| Compound | Space group | Case | experimental value | Theory | Remark | Computed E_gap [eV] |
|---|---|---|---|---|---|---|
| hexagonal Ag₂Ge₃ | No. 194 | - | - | GAM | - | 0.0 |
| 2H-molybdenum ditelluride | No. 194 | under +6.75% shear between [11̄00] and [0001] | unstrained MoTe2 (P63/mmc): band gap = 0.94 eV (room-temperature photoluminescence) | r²SCAN0 | - | 1.9 |
| rhombohedral SnBeS₂ | No. 166 | under 1.5 GPa pressure | - | HSE03 | - | 0.0 |
| orthorhombic NiRuCu₃ | No. 44 | under +3.38% shear between [010] and [100] | - | optB88-vdW | - | 0.0 |
| trigonal Sn₃Zn₃Se₅Te | No. 156 | - | - | DFT (LDA) | - | 0.0 |
| orthorhombic ordered CuLuSe₁.₇₅S₀.₂₅ | No. 44 | - | - | DFT (r2SCAN) | - | 1.5 |
| Zr3Ga4 | Immm | - | - | DFT-PBEsol | - | 0.0 |
| hexagonal YScCO | No. 186 | - | - | ωB97X | - | 6.8 |
| orthorhombic Zr₃Se | No. 63 | in the Ti₃Se lattice | - | hybrid DFT (HSE06) | - | 0.0 |
| orthorhombic C₂N₂S | No. 64 | in the C₂N₂Se lattice | - | r²SCAN+D4 | - | 4.2 |
| MgCd3O4 | Pmmm | -1.5% biaxial strain in the (001) plane | - | HSE12s | - | 1.5 |
| monoclinic pentavanadium octasulfide (V₅S₈) | No. 12 | (100)-plane biaxial strain: +1% | - | DFT-PBEsol | - | 0.0 |
| cubic BaSnS₃ | No. 221 | under 12 GPa pressure | - | DFT-PBEsol | - | 0.0 |
| cubic PuRh₃ | No. 221 | (110)-plane biaxial strain: +1% | unstrained PuRh3 (AuCu3 type, Pm-3m): band gap = 0 eV (metallic, no gap) | rVV10 | - | 0.0 |
| monoclinic ScCoTiSi₂ | No. 12 | - | - | DFT-PBEsol | - | 0.0 |
| YAgSn2S4 | P2/m | - | - | LAK | - | 1.0 |
| hexagonal Bi₂Si₃O₉ | No. 176 | [11̄00] axis strained uniaxially by -2.4% | - | hybrid DFT (HSE06) | - | 5.0 |
| monoclinic ZrNi₃Si₂ | No. 12 | - | - | hybrid DFT (HSE06) | - | 0.0 |
| rhombohedral Ni₂Cu₄Al | No. 160 | - | - | HSE03 | - | 0.0 |
| trigonal ordered Sr₀.₂₅Ca₀.₇₅Cu | No. 156 | [11̄00] axis strained uniaxially by -1% | - | hybrid DFT (HSE06) | - | 0.0 |
| monoclinic Co₄Ni₃Pt | No. 10 | - | - | PBEsol+SOC | - | 0.0 |
| tetragonal Ti₃Co₄Al | No. 123 | - | - | SCAN | doubtful | 0.0 |
| NaBSe2 | I-42d | on the lattice of AgBSe2 | - | hybrid DFT (HSE06) | - | 3.6 |
| trigonal Y₂O | No. 164 | - | - | DFT-PBEsol | - | 0.0 |
| rhombohedral ZnHg₆Te₇ | No. 160 | - | - | AM05 | - | 0.0 |
| trigonal ordered In₀.₂₅Al₀.₇₅P₀.₇₅As₀.₂₅ | No. 156 | - | - | hybrid DFT (HSE06) | - | 2.2 |
| triclinic C₃₀H₃₆Br₂N₂O₄ | No. 2 | - | - | HSE06+D3(BJ) | - | 2.6 |
| rhombohedral Al₆N₅As | No. 146 | (0001)-plane biaxial strain: +1% | - | DD-RSH-CAM | - | 3.4 |
| tetragonal Ag₇Al | No. 139 | - | - | DFT (LDA) | - | 0.0 |
| orthorhombic YAl₂GaN₄ | No. 65 | in the ScAl₂GaN₄ lattice | - | mTASK | - | 3.0 |
| cubic cesium hexachlorocerate(IV) (Cs₂CeCl₆) | No. 225 | - | - | hybrid DFT (HSE06) | - | 3.5 |
| orthorhombic SrPb₂Te₂Se | No. 71 | - | - | hybrid DFT (HSE06) | - | 1.6 |